crystal	space group	case	functional	remark	result	lab value
Mn2AsCl	#99	-	HSEsol	-	net moment 0.0 μB/atom	-
K2TiF6 (dipotassium hexafluorotitanate)	#164	+4.5% shear strain between [11-20] and [1-100]	GGA-PBEsol	without LO-TO splitting	top optical phonon 592 cm-1	unstrained K2TiF6 (trigonal, P-3m1): highest zone-centre phonon 614 cm⁻¹ (powder, Raman and INS)
TiCo2Mn	#225	-	vdW-DF-cx	-	density of states within about 0.2 eV of the Fermi level 0.489 states/eV per atom; mean Fermi velocity 2.795 10⁵ m/s; spin polarisation near the Fermi level 48.10 %; largest spin moment on one atom 2.886 μB	-
Mo3S4Se2	-	isolated sheet, -1% biaxial strain in its plane	GGA-PBE	doubtful	ionization energy 5.9 eV	-
zinc aluminate spinel	#227	-	GGA-PBEsol	doubtful	hole mass (harmonic mean over directions) 0.884 m_e	-
B-ditantalum pentoxide	#15	at 6 GPa	HSE06@PBE	-	calculated smallest direct gap 5.322 eV	Ta2O5 (Amm2) at ambient pressure: band gap 4.0 eV (powder, diffuse reflectance)
ZrSi3O8	#5	-	GGA-PBEsol	-	energy of formation -2.9 eV/atom	-
MgZnO2	#156	+3% uniaxial strain along [0001]	GW (G0W0@PBEsol)	-	calculated smallest direct gap 3.489 eV	MgZnO2 (alloy, P63mc): band gap 4.5 eV (film)
ε-iron monosilicide	-	at 16 GPa	PET-OMAD-S (machine-learned potential)	-	volume 10 Å³/atom	-
CsLaS2	#166	+3% biaxial strain in the (0001) plane	PET-OMAD-S (machine-learned potential)	without LO-TO splitting	top optical phonon 208 cm-1	-
WPCl	P-6m2	at 1 GPa	PBE+D3(BJ)	-	calculated band gap 0.0 eV	-
YSi (yttrium monosilicide)	#221	-	LDA (VWN)	doubtful: it includes the strain energy of another functional's geometry	energy relative to the Cmcm structure 446.9 meV/atom	-
HfW2Si6	#12	-	r²SCAN	-	density of states within about 0.2 eV of the Fermi level 0.201 states/eV per atom	-
WRe3Se2Te6	P3m1	-	rev-vdW-DF2	doubtful	largest spin moment on one atom 0.291 μB	-
AuFeTe2	#8	+3% uniaxial strain along [100]	SevenNet-0 (machine-learned potential)	doubtful	energy relative to the unstrained cell 1.944 meV/atom; uniaxial stress, positive in tension 0.749 GPa	-
spinel cadmium indium oxide	#227	+1.5% uniaxial strain along [110]	CHGNet 0.3.0 (machine-learned potential)	-	volume 15 Å³/atom	unstrained CdIn2O4 (Fd-3m): volume 13.75 Å³/atom (diffraction)